formula	space group	system	method	remark	result	measured
MgCdZnO$_{3}$	P2$_{1}$/m	Ga$_{Cd}$ center, on 1 of 4 sublattice sites	LDA	doubtful: it includes the strain energy of another functional's geometry	ΔE$_{sub}$ 0.12 eV	-
ordered Sn$_{0.5}$Ge$_{0.5}$S$_{2}$	-	V$_{Sn}^{×}$ center in a sheet, supercell size: 24 atoms	PBE	-	CBM depth below vacuum 4.61 eV	-
M'-type yttrium tantalate	-	Li$_{i}^{×}$ center, supercell size: 24 atoms	PBEsol	doubtful: the moment doesn't fit the electron count, so bands are partly filled on this k-mesh	calculated largest energy gap near the Fermi level 4.094 eV; calculated ε(lowest unoccupied) − ε(highest occupied) 0.000 eV	YTaO4 (P2/c): optical gap = 5.1 eV (at an unstated temperature, from absorption and luminescence, on a powder)
ordered InSe$_{0.5}$S$_{0.5}$	P3m1	sheet, layer number N = 1	HSE06	doubtful	valence band maximum below the vacuum level 6.82 eV	-